[HSE06 hybrid DFT] RbGdCuS3 (Cmcm): calculated smallest direct band-gap energy Eg,dir = 0.90 eV
[HSE06 hybrid DFT] SrRuO3 (Cm): calculated smallest direct band-gap energy Eg,dir = 1.28 eV
[HSE06 hybrid DFT] ZnAs2F8 (C2/c, monoclinic): calculated smallest direct band-gap energy Eg,dir = 6.43 eV, calculated band gap with SOC = 6.42 eV
[r²SCAN+U] MoSrLiF6 (P312, trigonal): calculated smallest direct band-gap energy Eg,dir = 4.77 eV
[r²SCAN+rVV10] C3H5N9 (P-1, triclinic): calculated smallest direct band-gap energy Eg,dir = 3.63 eV
[HSE06 hybrid DFT] Cr4Si4O13 (P-1, triclinic): calculated smallest direct band-gap energy Eg,dir = 2.75 eV
[r2SCAN meta-GGA] NpK5O6 (C2/m, monoclinic): calculated smallest direct band-gap energy Eg,dir = 1.63 eV, calculated band gap with SOC = 1.28 eV
[HSE06 hybrid DFT] PuMn2RbBr8 (P-3, trigonal): calculated smallest direct band-gap energy Eg,dir = 3.20 eV
[HSE06 hybrid DFT] MgF2·2H2O (C2/m, monoclinic): calculated smallest direct band-gap energy Eg,dir = 7.70 eV, calculated band gap with SOC = 7.70 eV
[HSE06 hybrid DFT] Mo2FeBaO8 (C2/m, monoclinic): calculated smallest direct band-gap energy Eg,dir = 2.39 eV
[HSE06 hybrid DFT] TiCr2Sr3O9 (C2, monoclinic): calculated smallest direct band-gap energy Eg,dir = 2.30 eV
[HSE06 hybrid DFT] Ra2OCl2 (Ibam, orthorhombic): calculated smallest direct band-gap energy Eg,dir = 4.36 eV, calculated band gap with SOC = 4.15 eV, calculated direct band gap with SOC = 4.27 eV
[HSE06 hybrid DFT] InUI6 (C2/m): calculated smallest direct band-gap energy Eg,dir = 0.16 eV
[HSE06 hybrid DFT] BaSrBiFeO6 (F-43m): calculated smallest direct band-gap energy Eg,dir = 1.29 eV
[HSE06 hybrid DFT] MoVGaO6 (P42nm, tetragonal): calculated smallest direct band-gap energy Eg,dir = 1.83 eV
[HSE06 hybrid DFT] NbEuO4 (C2/c, monoclinic): calculated smallest direct band-gap energy Eg,dir = 3.32 eV [experimental value: band gap 4.73 eV (monoclinic fergusonite, powder, UV-vis diffuse reflectance)]